First-principles data

When tetragonal Nd$_{10}$OSe$_{14}$ (space group I4$_{1}$/acd) is calculated with B3LYP, the formation energy is -2.25 eV/atom.
We ran LC-ωPBE on NaCl-type LiBr (r2SCAN-optimized structure) and found that its theoretical band gap is 11.27 eV. In experiments on it, the band gap is 7.9 eV.
When wolframite-type MnWO4 is calculated with rVV10, the elastic constant C33 is 260 GPa, the elastic constant C44 is 65.2 GPa and the elastic constant C66 is 40.6 GPa.
We ran HSE06+D3 on InF3 (space group R-3c) and found that its volume is 14.8 Å³/atom. Experimentally, it has a volume of 15.19 Å³/atom (diffraction).
We ran RPBE on cubic Au$_{2}$HfAl (space group Fm$\bar{3}$m) and found that its volume is 18.5 Å³/atom.
When Ag8SiS6 (space group Pna21) is calculated with SCAN (remark: it relaxed far from the starting structure), the volume is 19.7 Å³/atom. When it is measured, the volume is 19.59 Å³/atom (diffraction).
We ran PBE on body-centered cubic W and found that its volume is 16.1 Å³/atom. As measured, W (Im-3m) has a volume of 15.85 Å³/atom (298 K, diffraction).
We ran BLYP on Ba2BiFeS5 (space group Pnma) and found that its lattice constant a is 12.536 Å, its lattice constant b is 9.040 Å and its lattice constant c is 9.392 Å. When it is measured, a = 12.096, b = 8.893, c = 8.824 Å (orthorhombic Pnma, powder, 300 K, synchrotron XRPD Rietveld, on the paper's own axes).